crystal  symmetry  case  theory  remark  result  measured
Al4PAs2Sb  R3m  (11-20) surface, 8.2 Å film  DFT (PBE)  -  electron affinity 4.20 eV  -
(010) orthorhombic VFeB₂ surface  Amm2  t_film = 7.5 Å  DFT (PBE)  -  surface energy 3.61 J/m2  -
orthorhombic GaAl₂As₃  Immm  -  DFT (PBE)  -  density of states within about 0.4 eV of the Fermi level 0.433 states/eV per atom  -
NiFe  P4/mmm  -  DFT (PBEsol)  -  lattice constant a 2.422 Å; lattice constant c 10.97 Å; density 8.862 g/cm³; mean distance to the nearest neighbour 2.422 Å; shortest distance between two atoms 2.422 Å  NiFe (tetrataenite, P4/mmm): density 8.275 g/cm³ (calculated from cell)
LiInS₂  -  (112̄0)-oriented film, thickness t ≈ 8 Å (ordered-cell indices), Se substitution at the outermost S sites  DFT (PBEsol)  -  ionization energy 6.24 eV  -
monoclinic Hf₂CN  C2/m  oxygen atom occupying a nitrogen lattice site (ON) (site 1 of 2), 12.5% O-doped  DFT (PBE)  -  lattice constant a 12.31 Å; lattice constant b 3.211 Å; lattice constant c 11.09 Å; mean distance from the doped site to its 6 nearest neighbours 2.350 Å; change in volume per atom 0.104 %  -
YLiSi  P-62m  (10-10) surface, 12.0 Å film  DFT (PBEsol)  doubtful  density of states within about 0.2 eV of the Fermi level 0.103 states/eV per atom  -
trigonal Hf₃CN₂  P3̄m1  -  PET-OMat-S (machine-learned potential)  -  shear modulus (Hill average) 157.4 GPa; Young's modulus (Hill average) 388.6 GPa; elastic constant C11 450.2 GPa; elastic constant C12 133.5 GPa; elastic constant C13 151.8 GPa; elastic constant C33 422.5 GPa  -
(110) Nowotny–Juza LiMgAs surface  -  t_film = 11.0 Å  PET-OMat-S (machine-learned potential)  -  surface energy 0.65 J/m2  -
orthorhombic BaAg₂SnSe₄  I222  -  DFT (PBEsol)  -  volume 27.4 Å³/atom  volume 27.81 Å³/atom (298 K, diffraction)
(100) alpha-MoSi₂ surface  -  t_film = 8.0 Å  DFT (PBEsol)  -  work function 4.86 eV  MoSi2 (I4/mmm): work function 4.73 eV
monoclinic ordered In₀.₂Al₀.₈Sb  Cm  germanium atom occupying an antimony lattice site (GeSb) (site 2 of 5), sublattice concentration 1/15  SevenNet-0 (machine-learned potential)  -  substitution energy 0.40 eV  -
trigonal Ti₂NbCN₂  P3̄m1  -  DFT (PBE)  -  elastic constant C33 476.9 GPa; elastic constant C44 201.6 GPa  -
face-centered cubic Pt  -  -  DFT (PBE)  doubtful  density of states within about 0.4 eV of the Fermi level 1.541 states/eV per atom  -
β-Li₃PO₄  -  magnesium atom occupying a lithium lattice site (MgLi) (site 1 of 2), sublattice concentration 1/12  DFT (PBE)  -  computed widest gap near the Fermi level 4.732 eV; computed gap between filled and empty levels 0.015 eV  undoped Li3PO4 (Pnma): optical gap 8.16 eV (single crystal, 293 K, optical absorption edge at K = 100 cm-1)
cubic Hf₃GeO₈  P4̄3m  neutral fluorine interstitial (Fᵢ), 24-atom simulation cell  TASK  -  net spin moment of the cell 1 μB; largest spin moment on one atom 0.085 μB  -